When In2ScLu5O [I4mm, No. 107] is calculated with PBEsol, the cell volume per atom is 21.8 Å3/atom.

When Sn4AuSb5 [Fmmm, No. 69] is calculated with r2SCAN, the cell volume per atom is 27.7 Å3/atom.

We ran r2SCAN on WSc6Sb2 [P-62m, No. 189] and found that its cell volume per atom is 22.9 Å3/atom.

Measurements on LiCl (Fm-3m) find a volume of 17.00 Å³/atom (diffraction). When LiCl (lithium chloride) [P6_3/mmc, No. 194] is calculated with r2SCAN, the cell volume per atom is 16.4 Å3/atom.

We ran r2SCAN on Ir4V2Ti2ScY [C222, No. 21] and found that its cell volume per atom is 18.1 Å3/atom.

When ordered Zr0.5Ti0.5AsTe0.75Se0.25 [C2, No. 5] is calculated with r2SCAN, the cell volume per atom is 21.2 Å3/atom.

We ran r2SCAN on InScS2 [P6_3/mmc, No. 194] and found that its cell volume per atom is 22.5 Å3/atom.

We ran HSE06 on Ag2Nb [P6/mmm, No. 191] and found that its cell volume per atom is 17.2 Å3/atom.